DFT results

formula, space group, case, functional, remark, result, measured
KOs2B2, I4/mmm, -, r2SCAN meta-GGA, -, net magnetization 0.00 μ_B/atom, -
Cs3ScBr6, No. 15, -, r2SCAN+rVV10, -, self-trapping energy for holes 0.74 eV; hole polaron level depth (ε_pol − E_VBM) 2.16 eV, -
NpSn2, Cmmm, -, r2SCAN meta-GGA, -, net magnetization 0.00 μ_B/atom, -
layer of GaAs 0.6 micrometers thick with 3 × 10¹⁶ dopants per cubic centimeter, -, -, PBE phonon scattering with HSE06-matched bands in an energy-diffusion equation, -, electron drift velocity at the breakdown field 0.529 10⁷ cm/s, -
YbScAu2, No. 225, -, r2SCAN+rVV10, -, ρ_calc 12.36 g/cc; formation energy with respect to competing phases 49 meV per atom; E_coh 4.36 eV atom⁻¹; density of states at the Fermi level 1.03 per eV per atom, -
"Si: the Si(001) surface with 1 Cl, 3 Ge and 2 Si added, structure e6d4f8", -, -, our DFT code (PBEsol), -, energy change from the start -0.40 eV, -
In2AsP (ε = +0.6%), -, -, "HSE with spin-orbit coupling, exact exchange interpolated by composition", -, height of the lowest side valley (X or L) 0.998 eV, -
"MoS2: monolayer MoS2 with 1 Ni and 3 O added, structure 9f0165", -, -, r2SCAN meta-GGA, -, energy change from the start -4.80 eV, -
CsSbF6 (caesium hexafluoroantimonate), No. 148, -, r2SCAN+rVV10, -, self-trapping energy for holes 1.45 eV; hole polaron level depth (ε_pol − E_VBM) 4.20 eV, -
RaScPb, No. 139, -, r2SCAN+rVV10, -, formation enthalpy -0.51 eV atom⁻¹, -
NaNbMoO6, No. 46, -, r2SCAN+U, -, net magnetization 0.00 μ_B/atom, -
RhZnSb, No. 62, -, DFT (PBEsol), -, net magnetization 0.00 μ_B/atom, -
LaPt3, No. 141, (001) surface plane, "PET-MAD, on a structure that it relaxed and DFT didn't", -, MLIP adsorption energy E_ads of H at the MLIP-relaxed geometry -0.76 eV, -
Sr2(CN2)Cl2, No. 12, -, HSE06 hybrid DFT, -, calculated smallest valence-to-conduction band separation at the same k-point 5.91 eV, -
RbZnScF6, No. 216, -, r2SCAN meta-GGA, -, formation enthalpy -3.45 eV atom⁻¹, -
PtTh2N2, No. 164, -, r2SCAN meta-GGA, -, cell volume per atom 19.7 Å3/atom, -
Ba3GeO5, P4/ncc, -, r2SCAN meta-GGA, -, formation enthalpy -2.74 eV atom⁻¹, -
Ca2Ni6In, No. 141, -, r2SCAN meta-GGA, -, ρ_calc 6.98 g/cc; formation energy with respect to competing phases 31 meV per atom; E_coh 3.98 eV atom⁻¹; density of states at the Fermi level 0.58 per eV per atom, -
TiN (4 nm) with Zr + Cl at the Σ5(210) GBs, -, -, "VASP (PBEsol), unrelaxed", -, log₁₀ of the time to failure in hours -0.35; dissolution energy of Cu 0.252 eV; activation energy for copper migration 0.973 eV; γGB 1.79 J/m^2, -
"negatively charged NV defect in cubic SiC with two germanium atoms in cap positions, a strain of (0%, +0.6%, 0%) and isotopic abundances of 2.54% carbon-13 and 0.5% silicon-29", -, -, VASP (HSE06) and PyCCE, -, number of nuclear memory qubits per defect 0.375; T2* 3.01 µs; Hahn-echo T2 1.54 ms, -
F–Si–O–Si(O)–CH3 dimers at +1% strain, -, -, "Quantum ESPRESSO (PBE, equivalent core)", -, "core-level shift (CLS) of O 1s -0.37 eV; Si 2p chemical shift for the left atom 2.06 eV; ΔBE(Si 2p, right atom) 1.67 eV", -
"InSe:Cd (N_Cd = 10^17.8 cm⁻³, T_growth = 650 °C, anion share = 0.9)", -, -, VASP (PBEsol with hybrid band edges), -, log10 of the p-type carrier density in 1/cm³ 1.415; log10 of the number of compensating elementary charges per cm³ 17.9, -
In3I2Br, Cmcm, -, r2SCAN meta-GGA, -, formation enthalpy -0.61 eV atom⁻¹, -
SrY2O4 (strontium yttrate), No. 227, "gap: G0W0, wavelength: 589, thickness: 500", G0W0@r2SCAN, -, calculated G₀W₀ quasiparticle gap to which the spectrum is aligned 5.90 eV, SrY2O4 (Pnma): band gap 6.1 eV (vacuum-ultraviolet reflectance)
PbHgCl6, No. 5, -, HSE06 hybrid DFT, -, calculated smallest valence-to-conduction band separation at the same k-point 2.46 eV, -
MgTiO2, No. 194, -, HSE06 hybrid DFT, -, calculated bandgap 1.72 eV, -
"zinc-doped GaAs containing 45 mol% AlAs, with a dopant concentration of 10^18.6 cm⁻³, after growth in 10^−3 bar of hydrogen at 520 °C and anion share 0.5 followed by annealing at 350 °C", -, -, VASP (PBEsol), -, log10 of the p-type carrier density in 1/cm³ 18.42; acceptor level above the valence band maximum 0.0422 eV; chemical potential excess over saturation -0.376 eV, -
NaLaS2 (sodium lanthanum disulfide), No. 10, -, "PBEsol, harmonic", -, "softest optical mode frequency at q = 0 in GGA-PBEsol (negative if unstable) 57 cm^-1; PBEsol maximum zone-center phonon frequency without the nonanalytic term 313 cm^-1; min ωph(q) over cell-doubling q (PBEsol, < 0 if imaginary) 37 cm^-1; PBEsol frequency of the most unstable phonon mode (negative, or 0 if no mode is unstable) 0 cm^-1; maximum lattice vibrational frequency at the PBEsol level 344 cm^-1; average phonon wavenumber in GGA-PBEsol 161 cm^-1", -
⅔ CN + ⅓ As on the C face of 3C-SiC(111), -, -, VASP (PBE), counted from the hydrogen-terminated face, surface stress change -6.90 N/m, -
BaCu2S2, No. 139, (103) surface plane, r2SCAN+rVV10, -, surface energy per unit area 0.63 J/m^2, -
MgIn2Se4 (magnesium indium selenide), No. 82, (100) surface plane, "HSE06, with the vacuum from r2SCAN+rVV10", -, HSE06 E_vac − E_VBM at the most stable surface 7.22 eV; electron affinity (EA) from the HSE06 hybrid functional 4.92 eV, -
Ga-doped Ge (10^20.6 cm⁻³) grown at 900 °C, -, -, our DFT code (r2SCAN), -, log10 of the p-type carrier density in 1/cm³ 20.60, -